RhBi2 (P21/c), (010) surface / r2SCAN+rVV10 / work function 4.37 eV
ordered Li4Nb4W0.5Mo4.5B27 (P31m) / DFT (r2SCAN) / shear modulus of elasticity 243 GPa / E-modulus 557 GPa
TaFeAs2 (Pnma) / r2SCAN+rVV10 / ρ_calc 9.92 g/cm³ / cohesive energy (E_coh) 4.99 eV atom⁻¹ / DOS at the Fermi level 0.374 per eV per atom
InSe (C2/m) / r2SCAN+rVV10 / bulk modulus 26 GPa [expt.: InSe (phase not stated): bulk modulus = 24 GPa]
Li3ScNi2 (P6/mmm) / DFT (r2SCAN) / mean atomic volume 14.1 A^3/atom
Ca3Sc2O6 (11-20) surface (R-3c) / DFT (r2SCAN) / valence band maximum below the vacuum level 4.32 eV
Ti3NbP5 (P-3m1) / r2SCAN+rVV10 / net spin moment 0.00 μB per atom
BaGa3SbO5 (P-1) / DFT (r2SCAN) / mean atomic volume 15.9 A^3/atom
MnTe2 (110) surface (Pnnm) / DFT (r2SCAN) / E_surf 0.46 J m-2
Ti3BO (Pnma), (031) surface / DFT-PBEsol / E_surf 2.38 J m-2
V2PdAu2 (31-1) surface (C2/m) / DFT (r2SCAN) / E_surf 1.48 J m-2
HoTi3Sn (I4/mmm) / DFT (r2SCAN) / ρ_calc 6.68 g/cm³ / ΔE vs. competing phases 29 meV per atom / DOS at the Fermi level 0.72 per eV per atom
ordered Cs0.25K0.5Li0.25Ge0.5Si0.5 (Pnma) / DFT (r2SCAN) / ρ_calc 2.81 g/cm³ / ΔE vs. competing phases 9 meV per atom / cohesive energy (E_coh) 2.88 eV atom⁻¹
NiS (Fm-3m) / DFT (r2SCAN) / mean atomic volume 14.0 A^3/atom [expt.: NiS (R3m): volume = 13.96 Å³/atom (diffraction)]
Mg2Ga2PN5 (Imm2) / r2SCAN+rVV10 / ρ_calc 4.33 g/cm³ / ΔE vs. competing phases 156 meV per atom / cohesive energy (E_coh) 4.56 eV atom⁻¹
Rb2KZrSeClF4 (P4mm) / DFT (r2SCAN) / formation energy per atom -2.95 eV atom⁻¹